Task: estimate the DFT-LDA result for SrCaAu2P2 (Imm2).
Answer: cell volume per atom 21.0 Å3/atom

Task: estimate the rMS-RPBEl result for Hf2WCu (P4/mmm) (in the unit cell of Ti2WCu).
Answer: DOS near EF (about ±0.2 eV) 0.759 states/eV per atom and Fermi-surface average of vF 4.633 10⁵ m/s

Q: What does r2SCAN meta-GGA give for Y3NbRu4 (P4/mmm)?
A: The lattice parameter a is 3.301 Å, the c is 13.59 Å, the crystallographic density Dx is 8.565 g/cm³ and the average nearest-neighbor distance is 2.831 Å.

Task: estimate the DFT (PBEsol) result for AgCuSn4 (P4/mmm).
Answer: calculated electronic band gap 0.00 eV

Q: What does PET-MAD-S 1.6 (machine-learned potential) give for Cs2RbWF6 (Fm-3m)?
A: The enthalpy of formation is -2.61 eV per atom.

Task: estimate the DFT (PBEsol) result for InCu2Bi (Pm) (at 8 GPa).
Answer: DOS near EF (about ±0.2 eV) 0.333 states/eV per atom and Fermi-surface average of vF 10.41 10⁵ m/s

Q: What does RS-DDH give for BClBrI (P21/m) (at 3 GPa)?
A: The calculated electronic band gap is 4.90 eV.

Q: What does HSE06 hybrid DFT give for TiRhAg2 (I4/mmm) (at 3 GPa)?
A: The lowest zone-centre optic mode frequency (negative when imaginary) is -59.20 cm-1.

Q: What does HSE06+D3 give for Be2Br3I (P1)?
A: The cell volume per atom is 31.1 Å3/atom.

Q: What does DFT (PBEsol) give for HfIn (P21/m) (in the unit cell of NbIn)?
A: The electrical resistivity at 300 K is 38.9 μΩ·cm.

Task: estimate the r2SCAN meta-GGA result for CV2 (P-3m1) (+3% [0001] uniaxial strain).
Answer: cell volume per atom 11.0 Å3/atom
Measurements on unstrained CV2 (Pbcn) find a volume of 10.99 Å³/atom (diffraction).

Q: What does DFT (PBEsol) give for Mg2ZnCd3O6 (P1)?
A: The calculated electronic band gap is 0.72 eV.

Q: What does HSE06 hybrid DFT give for Cu2CdSiSeTe3 (Cm)?
A: The enthalpy of formation is -0.36 eV per atom.

Q: What does r2SCAN meta-GGA give for ZrRu4Ga3 (P4/mmm)?
A: The crystallographic density Dx is 10.16 g/cm³, the average nearest-neighbor distance is 2.628 Å, the lattice parameter a is 4.335 Å, the c is 6.132 Å and the mean Ga-site bond distance (CN = 8) is 2.638 Å.

Task: estimate the HISS result for CoAuCu (P3m1) (ε_biax = +2% in the (11-20) plane).
Answer: DOS near EF (about ±0.2 eV) 0.243 states/eV per atom, spin polarisation of the electronic states near the Fermi level -9.15 %, maximum spin magnetic moment on a single atom 1.996 μB, E_strained − E_unstrained 4.484 meV per atom and mean biaxial stress (tension positive) 3.831 GPa

Task: estimate the DFT (PBEsol) result for Zr3TiV2C6 (P3m1).
Answer: bulk modulus B 262 GPa

Q: What does HSE06 hybrid DFT give for NH4At (Imm2) (+2% biaxial strain in the (001) plane)?
A: The calculated minimum direct band gap is 3.814 eV.

Task: estimate the optB86b-vdW result for Si3Te4 (R-3m) (in the unit cell of Ge3Te4) (remark: doubtful).
Answer: DOS near EF (about ±0.2 eV) 0.526 states/eV per atom

Task: estimate the r2SCAN meta-GGA result for Ba2LaNbO6 (R-3) (ε_biax = -0.8% in the (0001) plane).
Answer: lowest zone-centre optic mode frequency (negative when imaginary) -31.01 cm-1, relative permittivity εr (electronic contribution, averaged over directions) 4.488, directionally averaged long-wavelength refractive index 2.119 and signed birefringence (nε − nω) -0.024

Q: What does MACE-MPA-0+D3(BJ) (machine-learned potential) give for Ba3Y4O9 (R-3)?
A: The elastic stiffness c44 is 37.16 GPa, the νH is 0.305, the longitudinal sound speed in the polycrystalline material is 5.572 km s⁻¹, the transverse sound velocity vt of the polycrystalline aggregate is 2.953 km s⁻¹ and the elastic Debye temperature θD is 380.0 K.

Q: What does r2SCAN+D3(BJ) give for In3Al2P3Sb2 (R3m) (+2.25% shear strain between [11-20] and [0001])?
A: The E_strained − E_unstrained is 1.145 meV per atom and the tangential stress is 0.612 GPa.

Task: estimate the r2SCAN meta-GGA result for L12 Ag3Mg (Pm-3m) (remark: without LO-TO splitting).
Answer: ω_max(Γ) 217 cm-1

Task: estimate the PET-OMat-S (machine-learned potential) result for Ir2MgAl (P4/mmm).
Answer: cell volume per atom 14.4 Å3/atom

Q: What does DFT (PBEsol) give for magnesium orthotitanate (P-3m1) (+4.5% shear deformation between [1-100] and [0001])?
A: The calculated electronic band gap is 4.41 eV.

Q: What does HSE06 hybrid DFT give for HfZrSn (P4/nmm)?
A: The calculated electronic band gap is 0.00 eV.

Q: What does MACE-MPA-0 (machine-learned potential) give for Rh3NiAl4 (P4/mmm)?
A: The bulk modulus B is 192 GPa.

Q: What does r2SCAN meta-GGA give for CaZn (P4/mmm) (in the unit cell of EuZn)?
A: The DOS near EF (about ±0.4 eV) is 0.654 states/eV per atom and the highest Γ-point phonon frequency of the simulation cell is 166.8 cm-1.

Q: What does r2SCAN meta-GGA give for KCdTlCl6 (P312) (remark: doubtful: two programs disagree under PBEsol)?
A: The hole effective mass mh* harmonically averaged over directions is 3.849 m_0.

Q: What does DFT (PBEsol) give for rhombohedral perovskite BiAlO3 (ε_biax = +2.4% in the (11-20) plane)?
A: The calculated electronic band gap is 2.78 eV.

Q: What does GW (G₀W₀@HSE06) give for trigonal selenium?
A: The calculated electronic band gap is 1.91 eV.
In experiments on Se (P3121), the band gap is 1.79 eV (hexagonal, polycrystal, 298 K, indirect, from fit to absorption edge, photovoltaic absorption edge).

Q: What does DFT (PBEsol) give for BaYAgS3 (Cmcm)?
A: The directionally averaged long-wavelength refractive index is 2.601.

Task: estimate the AM05 result for LaTaNbRu3 (I4/mmm).
Answer: DOS near EF (about ±0.4 eV) 0.642 states/eV per atom